huntite-type TbAl3B4O12: theory against experiment

Lattice constant c
- measured: 7.254 Å (huntite)
- measured: 7.259 Å (single crystal, 100 K, single-crystal X-ray diffraction)
- calculated, PBEsol: 7.221 Å

Lattice constant a
- measured: 9.297 Å (huntite)
- measured: 9.299 Å (single crystal, 100 K, single-crystal X-ray diffraction)
- calculated, PBEsol: 9.316 Å

Volume
- measured: 9.06 Å³/atom (100 K, diffraction)
- calculated, r²SCAN: 9.01 Å³/atom
- calculated, PBE: 9.28 Å³/atom